- copper aluminum oxide CuAlO2 (space group Pna2_1, No. 33): SevenNet-0 (machine-learned potential) cell volume per atom 11.5 A^3/atom; vs experiment: CuAlO2 (R-3m): volume = 10.04 Å³/atom (diffraction)